| formula | symmetry | case | functional | remark | result | measured |
|---|---|---|---|---|---|---|
| GeBiSbTe4 | R3m | neutral Te vacancy (next to 3 Ge and 3 Sb), 28-atom cell, from the pure elements | SevenNet-0 (machine-learned potential) | doubtful: it includes the strain energy of another functional's geometry | formation enthalpy 1.19 eV | - |
| MoW₄S₁₀ | Cm | nanosheet, 2 ML | PBE+D3(BJ) | - | cleavage energy Ecl 0.57 J/m2 | - |
| LaB₅C | P4mm | - | PBE | - | DOS(EF) 0.208 states/eV per atom; polycrystalline shear modulus in the Voigt-Reuss-Hill approximation 131.5 GPa; Young's modulus E in the Hill approximation 320.3 GPa; single-crystal elastic constant C11 455.1 GPa; single-crystal elastic constant C12 44.26 GPa; single-crystal elastic constant C13 44.02 GPa | - |
| FeTaO4 | C2/m | - | LAK | - | maximum spin magnetic moment on a single atom 4.175 μ_B | FeTaO4 (P42/mnm): ordered moment 2.96 μB (for Fe, 77 K) |
| WSi₂ | - | (110) thin film, ≈9 Å thick, W → Ta substitution at the outermost W sites | PBE | - | average DOS within approximately ±0.2 eV of the Fermi level 0.659 states/eV per atom | - |
| TiSiC₂ | R3m | (0001) biaxial strain ε∥ = -1%, ordered-cell indexing | HSE06 | - | calculated maximum bandgap in the neighbourhood of the Fermi energy 2.152 eV; calculated E_gap (HOMO-LUMO) 2.152 eV | - |
| Ge₆Si | C2/m | Al incorporated on the Ge sublattice (site 3 of 6), 1/36 substitution | PBEsol | - | calculated E_gap (HOMO-LUMO) 0.000 eV | - |
| SrF₂ | - | (110) thin film, ≈8 Å thick, Sr → Ca substitution at the outermost Sr sites | PBEsol | - | valence band maximum below the vacuum level 6.89 eV | - |
| WHfN₂ | P6̄m2 | neutral missing N atom, 36 atoms per supercell | PBE | - | mean radial displacement of the defect's first coordination shell (positive outward) 0.000 Å; maximum host-atom displacement Δr_max 0.046 Å | - |
| Ba₆SiGeO₁₀ | I4̄2m | - | MACE-MPA-0 (machine-learned potential) | - | aggregate shear-wave velocity VS 2.466 km s⁻¹; Debye characteristic temperature from elastic data 313.6 K | - |
| ZnMg₃O₄ | Pmm2 | Cl incorporated on the O sublattice (site 3 of 4), 1/16 substitution | LDA | doubtful: it includes the strain energy of another functional's geometry | substitutional energy 4.88 eV | - |
| GaMnNi₂(100) | I4/mmm | thickness t = 5.6 Å | PBE | - | average DOS within approximately ±0.2 eV of the Fermi level 0.671 states/eV per atom; degree of spin polarisation around EF -30.27 %; maximum spin magnetic moment on a single atom 3.826 μ_B | - |
| Hf3SnSe2S6 | - | sheet | HSE06 | - | calculated maximum bandgap in the neighbourhood of the Fermi energy 0.817 eV; calculated E_gap (HOMO-LUMO) 0.817 eV | - |
| MgZn3S2Se2 | P3m1 | (11-20) surface, 6.0 Å film | r2SCAN+D3(BJ)-ATM | doubtful: it includes the strain energy of another functional's geometry | surface energy per unit area 0.56 J/m2 | - |
| wurtzite GaSb(101̄0) | - | thickness t = 11.2 Å | HSE06@PBE | - | calculated band gap 0.91 eV | GaSb (P63mc): band gap 0.84 eV (nanostructure, monochromated valence EELS onset) |
| ReW₂NbS₈ | Pmm2 | Ta incorporated on the W sublattice (site 2 of 2), 1/4 substitution | rev-vdW-DF2 | - | substitutional energy -0.63 eV | - |
| ZrPtSb2Br2 | Pm | sheet, 2 layers | rVV10 | doubtful: the cells may differ in a second way, such as a distortion that only some of them made, so their differences needn't come from the stated change | average DOS within approximately ±0.2 eV of the Fermi level 0.532 states/eV per atom | - |
| t-HfO₂(100) | - | thickness t = 9.0 Å | PBE | - | E_vac − E_CBM 1.93 eV | HfO2 (phase not stated): electron affinity 2.7 eV |
| PdNiCo₆Si₈ | R3 | - | LDA | - | average DOS within approximately ±0.4 eV of the Fermi level 0.353 states/eV per atom; mixing energy relative to Co₃NiSi₄ and Co₃PdSi₄ in the R3 structure 1.188 meV/atom | - |
| SiO₂ | Pna2₁ | - | HSE06 | - | calculated band gap 7.53 eV | SiO2 (P3221): optical gap 9.65 eV (low-loss EELS onset) |
| Al4Sb3N | P-43m | - | PBE | - | ΔHf -0.14 eV per atom | - |
| NiCo₂Ir(100) | P2₁/m | thickness t = 10.3 Å | PET-OMat-S (machine-learned potential) | - | surface energy per unit area 2.53 J/m2 | - |
| tetragonal WO₃ | P4/ncc | neutral missing O atom (next to 2 W), 32-atom cell, W-rich growth conditions | r2SCAN | doubtful: the cell, or its vacuum, may be too small for this result | formation enthalpy 1.69 eV | - |
| ZrSSe | P-3m1 | - | PBE | doubtful | average DOS within approximately ±0.2 eV of the Fermi level 0.235 states/eV per atom | - |